{"compound": "TiGeSi", "space_group": "F222", "method": "PBE", "remark": "doubtful: it includes the strain energy of another functional's geometry", "E_form [eV/atom]": -0.46}
{"compound": "PbO", "space_group": "Fm-3m", "method": "SevenNet-l3i5 (machine-learned potential)", "remark": "doubtful: it includes the strain energy of another functional's geometry", "E_form [eV/atom]": -0.93, "experiment": "PbO (phase not stated): formation enthalpy = -217.86 kJ/mol (298 K)"}
{"compound": "AuAg3In4", "space_group": "P3m1", "method": "PBEsol", "E_form [eV/atom]": 0.01}
{"compound": "RuMoCN", "space_group": "P-6m2", "method": "PBE", "remark": "doubtful: it includes the strain energy of another functional's geometry", "E_form [eV/atom]": 0.29}
{"compound": "HfSiO4", "space_group": "Fmmm", "method": "r2SCAN", "E_form [eV/atom]": -3.24, "experiment": "HfSiO4 (I41/amd): formation enthalpy = -2050 kJ/mol (powder, 298 K, drop solution calorimetry)"}
{"compound": "η-Cu2In", "space_group": "P6_3/mmc", "method": "PBEsol", "E_form [eV/atom]": 0.07, "experiment": "formation enthalpy = -24 kJ/mol (η)"}
{"compound": "Mg5S4Se", "space_group": "Cm", "method": "PBEsol", "E_form [eV/atom]": -1.37}
{"compound": "WTiMo2Te8", "space_group": "P3m1", "method": "LDA", "remark": "doubtful: it includes the strain energy of another functional's geometry", "E_form [eV/atom]": -0.31}
{"compound": "LiHNb2O6", "space_group": "R3", "method": "PBEsol", "remark": "doubtful: it includes the strain energy of another functional's geometry", "E_form [eV/atom]": -2.23}
{"compound": "K2WCl6", "space_group": "Fm-3m", "method": "SCAN", "remark": "doubtful: it includes the strain energy of another functional's geometry", "E_form [eV/atom]": -1.49, "experiment": "formation enthalpy = -1359 kJ/mol (298 K, combustion calorimetry)"}
{"compound": "LaLuGeI2", "system": "2D sheet", "method": "PBEsol", "E_form [eV/atom]": -1.32}
{"compound": "TaSi4C2Ge3", "space_group": "R3m", "method": "SevenNet-0 (machine-learned potential)", "remark": "doubtful: it includes the strain energy of another functional's geometry", "E_form [eV/atom]": 0.26}
{"compound": "KNa2Cl3", "space_group": "Immm", "method": "r2SCAN", "E_form [eV/atom]": -2.12}
{"compound": "cubic Laves phase NaPt2", "method": "PBE", "E_form [eV/atom]": -0.36}
{"compound": "Ba3HfTiO7", "space_group": "I4mm", "method": "r2SCAN", "E_form [eV/atom]": -3.49}
{"compound": "Ta2Nb5C7", "space_group": "C2/m", "method": "MACE-MPA-0 (machine-learned potential)", "E_form [eV/atom]": -0.58}